Computed values

AsOYZn (space group P4/nmm) | DFT-HSE06 | computed direct band gap 1.81 eV | density ρ 5.89 g cm⁻³ | energy above the convex hull of competing phases -15 meV per atom; vs experimental value: band gap = 1.9 eV (optical)
Tl2BeSnTe4 (space group I-42m) | r2SCAN+rVV10 | V/N 30.7 A^3/atom
SrCaSi (space group P-62m) | DFT-r2SCAN | heat of formation -0.51 eV/atom
Bi3Fe3O12SrTi (space group R3) | r2SCAN+U | net magnetization 0.00 Bohr magnetons per atom